Computed values

| Compound | Symmetry | Case | Theory | Remark | Result | expt. |
|---|---|---|---|---|---|---|
| BiNY₂ | P4/nmm | - | DFT-PBEsol | without LO-TO splitting | ω_max(Γ) 503 cm⁻¹ | - |
| Nb4Co | Fmmm | - | r2SCAN+rVV10 | - | mean atomic volume 16 Å³/atom | - |
| Ge₂Hf₂NiPt | R3m | using the Ti₂PtNiGe₂ cell parameters | DFT-r2SCAN | - | lowest optical-branch frequency at the BZ center (negative for an imaginary mode) 98.56 cm⁻¹ | - |
| OII-hafnium(IV) oxide | - | - | DFT-HSE06 | - | theoretical smallest direct gap 5.012 eV | HfO2 (monoclinic, P21/c): smallest direct gap 5.61 eV (powder, 300 K, diffuse reflectance) |
| Ir₃V₂ | I4/mmm | - | DFT-r2SCAN | without LO-TO splitting | ω_max(Γ) 283 cm⁻¹ | - |
| MgZnCdHgSe4 | I-4 | - | DFT-PBEsol | - | hole eff. mass (directional harmonic avg.) 0.183 m_0; G_VRH 17.22 GPa; VRH Young's modulus 46.65 GPa; highest Γ-point phonon frequency of the simulation cell 272.8 cm⁻¹; energy of mixing ΔE_mix (reference states: Mg₂CdHgSe₄ and Zn₂CdHgSe₄, both in space group I4̄2m) 0.414 meV/atom; polycrystalline Poisson's ratio ν (Hill average) 0.354 | - |
| B₄N₃P | Cm | -0.5% equibiaxial strain in (001) | GFN1-xTB (tight binding) | - | theoretical smallest direct gap 3.649 eV | - |
| BiRuSe | P2₁/c | - | DFT-r2SCAN | - | bulk modulus B 118 GPa | - |
| RhV₂W | P4/mmm | using the Ti₂WRh cell parameters | DFT-r2SCAN | doubtful | Drude ħω_p (c-axis component) 3.537 eV; ρλ along the c-axis 11.11 10⁻¹⁶ Ω m² | - |
| Ta2AlC MAX phase | P63/mmc | - | DFT-PBEsol | - | a-axis length 3.067 Å; c-axis length 13.86 Å; mass density 11.80 g/cm³; average nearest-neighbor distance 2.334 Å | a = 3.075, c = 13.83 Å, density 11.82 g/cm³ |
| HfIn₃Nb₂Ti₆ | Cmmm | - | MACE-MPA-0 (machine-learned potential) | - | mean atomic volume 19 Å³/atom | - |
| ordered Ge₀.₅Si₀.₅O₂ | C222₁ | - | PET-OMAD-S (machine-learned potential) | - | mean atomic volume 15 Å³/atom | - |
| Al₃V₂ | C2/m | - | DFT-HSE06 | - | θD from elastic constants 656.9 K | - |
| MgHg3S4 | P3m1 | +6.75% shear strain between [1-100] and [0001] | DFT-PBEsol | doubtful: the gap is so narrow that the bands may be crossed or inverted | theoretical band gap 0.1 eV | - |
| ordered BaW₀.₅Mo₀.₅O₄ | I4̄ | - | DFT-PBEsol | - | mean high-frequency relative permittivity 3.607; n_avg (long-wavelength limit, mean over directions) 1.899; optical birefringence (extraordinary minus ordinary) -0.001 | - |
| PbGaAlSe4 | P4/nbm | on the lattice of PbGaAlS4 | mTASK | - | theoretical smallest direct gap 2.648 eV | - |